DFT results

r2SCAN meta-GGA run on (1 0 0)-oriented Ga3As2Sb surface in #119, slab thickness = 10.3 Å finished: electron affinity = 4.07 eV
RPBE run on H2MnO2, sheet finished: electron affinity = 1.13 eV
HSE03 run on (1 0 0)-oriented Te2Se surface in #5, slab thickness = 14.4 Å finished: electron affinity = 4.11 eV
DFT (PBE) run on (1 1 0)-oriented sphalerite ZnSe surface, slab thickness = 6.1 Å finished: electron affinity = 3.79 eV [measured: electron affinity = 4.12 eV ((110) face, photoemission ionisation energy minus band gap)]
TPSS run on (1 1 0)-oriented zinc-blende InSb surface, slab thickness = 4.7 Å finished: electron affinity = 3.66 eV [measured: electron affinity = 4.59 eV (single crystal, (110) face, photoelectric threshold minus gap)]
HSE06 hybrid DFT run on (11-20)-oriented AlBAsSb surface in #160, slab thickness = 7.8 Å finished: electron affinity = 4.09 eV
PBEsol+D3(BJ) run on (11-20)-oriented CdHgSeTe surface in #156, slab thickness = 11.4 Å finished: electron affinity = 4.22 eV
r²SCAN+rVV10 run on (0 1 0)-oriented Sc2S3 surface in #12, slab thickness = 16.4 Å finished: electron affinity = 4.28 eV
PBE0@PBE run on InTe in #160, isolated sheet, 1-layer finished: electron affinity = 3.30 eV
PBE0@PBE run on (0 1 0)-oriented M'-YTaO4 surface, slab thickness = 11.1 Å finished: electron affinity = 2.40 eV
PBEsol+D3 run on (10-10)-oriented 4H-ZnS surface, slab thickness = 16.7 Å finished: electron affinity = 4.18 eV [measured: ZnS (zincblende, F-43m): electron affinity = 3.9 eV]
DFT-LDA run on (0 1 0)-oriented Cs2KRbS6 surface in #8, slab thickness = 7.6 Å finished: electron affinity = 3.02 eV
DFT-LDA run on 4H-GaSe, isolated sheet, 1-layer finished: electron affinity = 4.22 eV [measured: GaSe (phase not stated): electron affinity = 3.35 eV]
r2SCAN meta-GGA run on Ga2Al3As4Sb in R3m, (11-20) surface, 8.2 Å film finished: electron affinity = 4.06 eV
PBEsol+D3 run on BiSbSeTe2 in R3m, sheet, 2 layers (remark: doubtful) finished: electron affinity = 4.65 eV
DFT (PBE) run on SnSi2Ge3 in I-4m2, (100) surface, 6.1 Å film, hydrogen-capped finished: electron affinity = 3.44 eV
r2SCAN meta-GGA run on (0 1 0)-oriented NaLi2Sc3N3Cl3 surface in #8, slab thickness = 5.0 Å finished: electron affinity = 2.50 eV
RPBE run on matlockite (PbFCl) in #129, (1 0 0)-oriented surface, slab thickness = 6.1 Å finished: electron affinity = 2.84 eV
DFT (PBE) run on W3S4Se2 in #8, isolated sheet, 1-layer (remark: doubtful) finished: electron affinity = 3.93 eV
PBE+D3(BJ) run on MoSSe in #8, isolated sheet, 1-layer (remark: doubtful) finished: electron affinity = 3.73 eV
DFT-LDA run on (0001)-oriented beta-Si3N4 surface, slab thickness = 7.3 Å finished: electron affinity = 4.22 eV [measured: Si3N4 (amorphous): electron affinity = 2.1 eV]
HSE06@PBE run on (10-10)-oriented wurtzite AlP surface, slab thickness = 6.7 Å finished: electron affinity = 3.57 eV
HSE06 hybrid DFT run on Hf2PSeSCl, sheet (remark: doubtful) finished: electron affinity = 4.91 eV
HSEsol run on YInSSe2, sheet (remark: doubtful) finished: electron affinity = 5.17 eV
DFT (PBE) run on (11-20)-oriented ZnHgTe2 surface in #160, slab thickness = 4.5 Å finished: electron affinity = 3.63 eV
DFT-LDA run on (0 1 0)-oriented SnSi5 surface in #44, H-terminated 17.8 Å slab finished: electron affinity = 3.87 eV
HSE06 hybrid DFT run on BiSbSe2Te in #160, isolated sheet, 1-layer (remark: doubtful) finished: electron affinity = 4.67 eV
HSE06@PBE run on Ga4TeSe3 in #10, isolated sheet, 2-layer stack finished: electron affinity = 3.79 eV
DFT-LDA run on rucklidgeite (PbBi2Te4) in R-3m, sheet, 2 layers finished: electron affinity = 4.66 eV
PBEsol+D3(BJ) run on (0 1 0)-oriented SnGe2N4 surface in #11, slab thickness = 8.0 Å finished: electron affinity = 5.54 eV
r2SCAN meta-GGA run on Ge2SiH, sheet, with Br for the outermost H finished: electron affinity = 4.62 eV
DFT (PBEsol) run on (1 0 0)-oriented MgPbO2 surface in #129, slab thickness = 4.0 Å finished: electron affinity = 2.94 eV